| Formula | Space group | Case | measured | Functional | Remark | Result |
|---|---|---|---|---|---|---|
| AlInGaBSb2As2 | Pm | - | - | PET-MAD-S 1.6 (machine-learned potential) | - | shear modulus (Hill average) 36.51 GPa; Young's modulus (Hill average) 91.60 GPa; highest zone-centre vibration of the computed cell 533.0 cm⁻¹; energy of mixing from AlInGaBAs4 and AlInGaBSb4 in the Pm structure 20.7 meV/atom; Poisson's ratio (Hill average) 0.255; Vickers hardness (empirical estimate) 5.513 GPa |
| K2HgSe | Fm-3m | - | - | WC | - | mean electron mass 0.37 electron masses |
| CsK2Rb2F5 | C2/m | -1% [001] uniaxial strain | - | HSE06+BSE | - | binding energy of the lowest direct exciton 1.299 eV; energy of the lowest bright exciton 6.478 eV; refractive index at 589 nm with excitons 1.498 |
| LuScO3 | P21/m | - | - | r2SCAN+rVV10 | - | energy of formation -3.83 eV per atom |
| Fr4ZnAs2 | R-3m | on the lattice of Fr4ZnP2 | - | PET-MAD-S 1.6+D3(BJ) (machine-learned potential) | without LO-TO splitting | top optical phonon 361 cm⁻¹ |
| wurtzite CdS | - | +1.5% isotropic strain within the (0001) plane | unstrained CdS (hexagonal, P63mc): band gap 2.42 eV | HSE06 | - | computed smallest direct gap 2.158 eV |
| Zr2SnS6 | C2/m | - | - | rVV10 | - | mean electron mass 0.61 electron masses |
| Sc2CuO4 | P4/ncc | - | - | r2SCAN | not the ground state | density 4.607 g/cm³; mean distance to the nearest neighbour 1.976 Å; lattice constant a 7.474 Å; lattice constant c 5.612 Å; mean distance from the Sc site to its 4 nearest neighbours 2.125 Å |
| Ni4Cu3 | R3 | - | - | r2SCAN | - | density 9.299 g/cm³; mean distance to the nearest neighbour 2.449 Å; lattice constant a 6.571 Å; lattice constant c 6.096 Å; mean distance from the Ni site to its 12 nearest neighbours 2.482 Å |
| Cd3ZnSe4 | I-42m | - | - | r2SCAN0 | - | computed smallest direct gap 2.602 eV |
| K2HOCl | P21/m | +1% [001] uniaxial strain | - | sX-LDA | - | computed smallest direct gap 5.027 eV |
| CdAlPSe | R3m | on the lattice of CdAlAsSe | - | HSE06 | - | computed smallest direct gap 2.114 eV |
| RhGa | Pm-3m | in the unit cell of CoGa | - | LDA | - | density of states within about 0.2 eV of the Fermi level 0.282 states/eV per atom; mean Fermi velocity 5.887 10⁵ m/s |
| Ba2AuSb | Fm-3m | - | - | HISS+SOC | - | computed band gap 1.01 eV |
| SnCd5Se5Te | P3m1 | - | - | r2SCAN | - | energy of formation -0.57 eV per atom |
| CaPdP2O6 | R3 | - | - | r2SCAN | - | energy of formation -2.04 eV per atom |
| Mg2Zr2Al | I4/mmm | - | - | MACE-MPA-0 (machine-learned potential) | - | shear modulus (Hill average) 37.78 GPa; Young's modulus (Hill average) 95.29 GPa; elastic constant C11 123.0 GPa; elastic constant C12 40.50 GPa; elastic constant C13 50.56 GPa; elastic constant C33 78.60 GPa |
| V2CuRuNi2Ga2 | C222 | - | - | PET-OMat-S (machine-learned potential) | - | volume 12.8 Å³ per atom |
| Ga5AlN6 | Cmmm | +2% isotropic strain within the (001) plane | - | r2SCAN | without LO-TO splitting | top optical phonon 653 cm⁻¹ |
| YClBr2 | C2/m | +2.25% biaxial (001) strain at constant perpendicular cell length | - | PET-MAD-S 1.6+D3(BJ) (machine-learned potential) | - | lowest optical phonon at the zone centre (negative if imaginary) 39.59 cm⁻¹ |
| Bi2WO6 | Aea2 | - | Bi2WO6 (Aea2): a = 5.461 Å (nanostructure, powder XRD, on the paper's own axes); Bi2WO6 (Pca21): density 9.5 g/cm³ | r2SCAN | - | lattice constant a 5.496 Å; lattice constant b 16.56 Å; lattice constant c 5.518 Å; density 9.228 g/cm³; mean distance to the nearest neighbour 1.980 Å; longest distance from W to its first shell of neighbours 1.869 Å |
| ICl | Cmcm | - | ICl (P21/c): volume 35.72 Å³/atom (diffraction) | r2SCAN+D3(BJ) | - | volume 34.7 Å³ per atom |
| Zn2GaAl | C2/m | at 16 GPa | - | PBEsol | - | volume 13.4 Å³ per atom |
| La2ScAg | P4mm | - | - | PET-OMat-S (machine-learned potential) | without LO-TO splitting | top optical phonon 153 cm⁻¹ |